compound & space group & case & measured & method & remark & ionisation energy [eV] \\
\hline
InGa3N2As2 & Cm & (010) surface, 5.4 Å film & - & r2SCAN+D3(BJ) & - & 5.1 \\
BaAg2HfSe4 & I222 & (001) surface, 12.7 Å film & - & rMS-RPBEl & - & 4.9 \\
Cs2GeBr6(110) & Fm-3m & d_slab = 11.3 Å & - & PBEsol & - & 6.3 \\
LaSeO3F(010) & P21/m & d_slab = 14.7 Å & - & r2SCAN & doubtful: the cells may differ in a second way, such as a distortion that only some of them made, so their differences needn't come from the stated change & 6.8 \\
K2Na2HgAs2(11-20) & R-3m & d_slab = 10.6 Å & - & HSE06 & - & 3.5 \\
HgGeSe(11-20) & P3m1 & d_slab = 9.8 Å & - & PBEsol & - & 4.6 \\
perovskite CaSnO3(100) & - & d_slab = 8.5 Å & CaSnO3 (Pnma): ionisation energy 8.305 eV (film, 12 nm, in situ UPS) & HISS+SOC & - & 7.9 \\
CdHgTe2(11-20) & P3m1 & d_slab = 6.9 Å & - & HSE03 & - & 5.7 \\